Compound, Space group, System, Functional, Remark, Result, observed
Pb4CdS5, Immm, "(100) surface, 8.2 Å film", HSE06, doubtful: it includes the strain energy of another functional's geometry, surface energy γ 0.3 J/m², -
Zr6CoSe2, P31m, "neutral Co on the Zr site (14-fold site), relative to the pure elements, supercell of 27 atoms", r²SCAN, doubtful, defect formation energy 1.3 eV, -
ScAlN2, P4/nmm, -, HSE06, -, cell parameter a 3.069 Å; c-axis length 8.419 Å; crystallographic density Dx 4.187 g cm⁻³; mean nearest-neighbour distance 2.004 Å; shortest interatomic distance d_min 1.922 Å, -
MnFe3Co2, Cmmm, "(010) face, film thickness 17.9 Å", vdW-DF-cx, doubtful: it includes the strain energy of another functional's geometry, surface energy γ 2.9 J/m², -
Cd2ZnS2Te, Cm, "(010) surface, 6.2 Å film", PBEsol, -, CBM depth below vacuum 3.9 eV, -
zinc-blende HgSe, F-43m, -, HSE06, doubtful: it includes the strain energy of another functional's geometry, formation energy from the elements -0.3 eV per atom, "formation enthalpy -57 kJ/mol (α, 298.15 K, evaluated from vapour pressure, emf and solubility data)"
TiGeO4, C2/m, -, MACE-MPA-0 (machine-learned potential), -, formation energy from the elements -2.5 eV per atom, -
Ni3Al, Pmmn, "(001) face, film thickness 8.6 Å", LDA, doubtful: it includes the strain energy of another functional's geometry, surface energy γ 2.3 J/m², -
CsVN2, Fd-3m, "Zr replacing vanadium, 1/8 substitution", MS-B86bl, doubtful, net spin magnetic moment per cell 0.182 μB; maximum atom-resolved spin moment 0.013 μB, -
GaAlSe3, R3c, -, PBEsol, -, cell parameter a 6.439 Å; c-axis length 17.39 Å; crystallographic density Dx 5.321 g cm⁻³; mean nearest-neighbour distance 2.524 Å; shortest interatomic distance d_min 2.524 Å, -
In2GaAlP4, Pm, "neutral interstitial P, relative to the pure elements, supercell of 32 atoms", HSE06, doubtful: it includes the strain energy of another functional's geometry, defect formation energy 3.6 eV, -
Ge3Si13, P1, "neutral Si vacancy (site 3 of 7), 32-atom supercell, Si-rich conditions", PBEsol, -, defect formation energy 3.1 eV, -
Pd13Tl9, P-3m1, "neutral Pd vacancy (site 3 of 4), 44-atom supercell, Tl-rich conditions", PBEsol, -, defect formation energy 0.6 eV, -
Pt4Ni4Ga, I4/mmm, -, PBEsol, without LO-TO splitting, maximum zone-center phonon frequency (no LO-TO splitting) 252 1/cm, -
In3GaP2As2, P-4m2, "neutral P vacancy (next to 2 Ga and 2 In), relative to the pure elements, supercell of 32 atoms", r²SCAN, -, defect formation energy 2.8 eV, -
Pb2SSe, Pm, "neutral Pb vacancy (site 1 of 6), 24-atom cell", PBEsol, -, computed largest energy gap near the Fermi level 0.254 eV; computed electronic gap between occupied and empty levels 0.000 eV, "undoped PbS0.5Se0.5 (alloy, Fm-3m): band gap 0.33 eV (300 K)"
Ni2Ge, P63/mmc, "Zr substituting for Ni (14-fold site), 1 in 24", r²SCAN, -, energy of substitution -0.4 eV, -
Hg3As2Cl2, P-1, "S substituting for Cl, 1 in 10", HSE06+D3(BJ), doubtful, energy of substitution 1.3 eV, -
La2Ta2O5Se2, I4/mmm, "(101) surface, 12.0 Å film", PBEsol, -, surface energy γ 0.9 J/m², -
Au2Ga5, C2/c, -, PBEsol, -, lowest q = 0 optical phonon frequency ν_opt (minus sign if imaginary) -34.76 1/cm, -
HfPtAl, P-62c, "Pd substituting for Pt (9-fold site), 1 in 12", OFR2, doubtful: it includes the strain energy of another functional's geometry, energy of substitution 0.8 eV, -
CaYO2Cl, C2/m, -, HSE06, -, computed bandgap 5.5 eV, -
Sn4SbAs2, I-42m, "(101) face, film thickness 15.7 Å", HSE12s, -, mean density of states in a window of roughly ±0.2 eV centred on EF 0.319 states/eV per atom, -
YHfCoAs2, P63mc, "(11-20) face, film thickness 8.0 Å", PBEsol, -, surface energy γ 1.8 J/m², -
Zr4Cu3AuAlGa3, R3m, -, HSE06, -, computed bandgap 0.0 eV, -
SrCa3Pt8, Cm, "La replacing Ca (next to 1 Ca, 12 Pt and 3 Sr), 1/9 substitution", r²SCAN, -, mean density of states in a window of roughly ±0.4 eV centred on EF 0.549 states/eV per atom, -
alpha-TeO2, P41212, "Cd substituting for Te, 1 in 16", HSE06, -, computed largest energy gap near the Fermi level 2.888 eV; computed electronic gap between occupied and empty levels 0.037 eV, "undoped TeO2 (P43212): band gap 3.69 eV (powder, 295 K, diffuse reflectance)"
Zr2NbPt9, P4/mmm, -, r²SCAN, -, cell parameter a 3.998 Å; c-axis length 12.07 Å, -
CdSnZn2Te4, I-4, "In substituting for Cd, 1 in 4", LDA, doubtful, net spin magnetic moment per cell 0.490 μB; maximum atom-resolved spin moment 0.137 μB, -
LaUAs2, P4/mmm, -, PBEsol+SOC, -, mean density of states in a window of roughly ±0.2 eV centred on EF 1.639 states/eV per atom; maximum atom-resolved spin moment 1.839 μB; maximum absolute m_orb over all atomic sites 3.275 μB, -
GdB4, P4/mbm, -, PBEsol, -, mean density of states in a window of roughly ±0.4 eV centred on EF 0.174 states/eV per atom; spin polarization near EF -31.58 %; maximum atom-resolved spin moment 6.888 μB, "ordered moment 7.14 μB (for Gd, give or take 0.17, at 2.2 K, by spherical neutron polarimetry, on a single crystal)"
PbRuTeO6, P312, -, PBEsol, -, volume 14 Å³ per atom, -